GGA-PBE predicts that normal spinel Mg2SnO4 [Fd-3m] (remark: doubtful) has a hole eff. mass (directional harmonic avg.) of 0.747 mₑ.
r²SCAN predicts that HfWO4 [Pc] (shear strain of +2.25% between the [001] and [010] directions) has a total energy per atom referenced to zero strain of 2.112 meV atom⁻¹ and a stress in shear of 2.776 GPa.
GGA-PBEsol gives YLuAl2O6 [P-3m1] ((10-10) biaxial strain, ε = +1%) a hole eff. mass (directional harmonic avg.) of 1.229 mₑ, a total energy per atom referenced to zero strain of 1.908 meV atom⁻¹ and a ⟨σ_∥⟩ (tension positive) of 2.860 GPa.
MACE-MPA-0+D3(BJ) (machine-learned potential) gives B3N2P [Cm] (+2.4% strain applied along the [010] axis) (remark: doubtful: it relaxed to a cell whose proportions differ from the given one's by over 8%) a volume per atom of 7.6 Å3/atom.
PBE+D3(BJ) predicts that ordered WS1.25Se0.75 [P3m1] has a volume per atom of 18.3 Å3/atom.
HSE gives iridium diphosphide [P2_1/c] a calculated bandgap energy of 1.20 eV. In experiments on IrP2 (P21/c), the optical gap is 1.0 eV (arsenopyrite, powder, 295 K, approximate, diffuse reflectance).
PBEsol+D3(BJ) predicts that LiInO2 [I41/amd] (+3% biaxial strain in the (001) plane) has a volume per atom of 11.0 Å3/atom.
PBE+U predicts that Cs2LiVO4 [Cmc2_1] ((001) biaxial strain, ε = -2%) has a m_e* of 3.66 mₑ.
LDA gives FeCoNi2 [Pmm2] (-1% strain applied along the [001] axis) a magnetic moment per atom of 1.34 Bohr magnetons per atom.
GGA-PBEsol gives magnesia [F-43m] (at the lattice parameters of ZnO) an average nearest-neighbor distance ⟨d_NN⟩ of 1.970 Å and a mean Mg-site bond distance (CN = 4) of 1.970 Å.
PBE+D3 gives MgZn2O3 [P6_3mc] ((10-10) biaxial strain, ε = +1%) a calculated lowest direct band-gap energy E_dir of 1.413 eV. In experiments on MgZn2O3 (alloy, P63mc), the band gap is 3.99 eV (film, optical transmission).
GGA-PBE gives L12 Pt3Ag [Pm-3m] an E_form of 0.03 eV atom⁻¹.
r2SCAN+D3(BJ) gives ordered GaTe0.5Se0.5 [P3m1] a calculated bandgap energy of 0.78 eV. As measured, GaTe0.5Se0.5 (alloy, monoclinic, C2/m) has a band gap of 1.8 eV (nanostructure, photoluminescence).
GGA-PBEsol predicts that a 2D slab of HfSnS2Te2 (uniaxial strain of +3% in the sheet plane, transverse to the shortest primitive vector) has a DOS within ~0.2 eV of E_F of 0.259 states/eV per atom and a 2D uniaxial stress σ (positive in tension) of 1.217 N/m.
GGA-PBE predicts that Sr2RuSnO6 [I4/m] (remark: not the ground state) has a volume per atom of 13.2 Å3/atom.
GGA-PBEsol predicts that MnGa4 [Im-3m] ((001) biaxial strain, ε = +3.6%) has a DOS within ~0.4 eV of E_F of 0.364 states/eV per atom and a maximum local spin moment of 1.383 μB. As measured, unstrained MnGa4 (cubic PtHg4 type, Im-3m) has an ordered moment of 0.8 μB (for Mn, 1.5 K, neutron powder diffraction).
GGA-PBE gives B2 cobalt aluminide [Pm-3m] a density of 6.153 g/cm3, an average nearest-neighbor distance ⟨d_NN⟩ of 2.470 Å, an a of 2.852 Å and a mean Al-site bond distance (CN = 8) of 2.470 Å. Experimentally, it has a density of 6.07 g/cm³ (pycnometric) and a = 2.854 Å (β).
GGA-PBE predicts that TiSnS4 [Imma] (+1% strain applied along the [100] axis) has a total energy per atom referenced to zero strain of 0.506 meV atom⁻¹ and a uniaxial tensile stress (negative in compression) of 0.799 GPa.
SevenNet-l3i5 (machine-learned potential) gives InScO3 [R32] a lowest zone-center optical phonon frequency (negative if imaginary) of 148.7 1/cm.
PET-MAD-S 1.6 (machine-learned potential) gives Na6SbBi [P-6m2] an elastic modulus C44 of 6.12 GPa, a polycrystalline Poisson's ratio ν (Hill average) of 0.272, an isotropic aggregate V_P of 3.236 km s⁻¹, an aggregate shear-wave velocity V_S of 1.811 km s⁻¹ and a Θ_D (elastic) of 193.4 K.
LDA gives GaAlWO6 [P-42_1m] (remark: doubtful: it includes the strain energy of another functional's geometry) an E_form of -2.67 eV atom⁻¹.
vdW-DF-cx predicts that ordered Mg0.5Zn0.5O [P3m1] has a volume per atom of 12.1 Å3/atom.
PBE+U gives PbVAlO4 [Cmce] a magnetic moment per atom of 0.00 Bohr magnetons per atom.
PBE+U predicts that Sc2V3BiO9 [Cmc2_1] has a volume per atom of 12.4 Å3/atom.
GGA-PBE predicts that Ti5SiN8 [I-4] (-1% strain applied along the [100] axis) has a total energy per atom referenced to zero strain of 0.262 meV atom⁻¹ and a uniaxial tensile stress (negative in compression) of -0.691 GPa.
rev-vdW-DF2 predicts that ZnPbS2 [P4/nmm] (under 2 GPa pressure) has a DOS within ~0.2 eV of E_F of 0.195 states/eV per atom.
HSEsol predicts that HfZrAlN3 [P3m1] has a calculated bandgap energy of 0.00 eV.
PET-OMAD-S (machine-learned potential) predicts that Hf3Nb3C4 [P3m1] has an E_form of -0.60 eV atom⁻¹.
revPBE predicts that diaspore (HAlO2) has a calculated lowest direct band-gap energy E_dir of 6.031 eV.
GGA-PBEsol predicts that GeSi11 [P3m1] has a bulk modulus B_0 of 92 GPa.
GGA-PBE gives BiPb2TaO6 [Fm-3m] a m_e* of 0.34 mₑ.
PET-OMAD-S (machine-learned potential) gives YAlN2 [R-3m] a Hill-averaged shear modulus G_H of 94.39 GPa, an E_VRH of 244.7 GPa, an elastic modulus C11 of 346.6 GPa, an elastic modulus C12 of 152.5 GPa, an elastic modulus C13 of 94.96 GPa and an elastic modulus C33 of 422.7 GPa.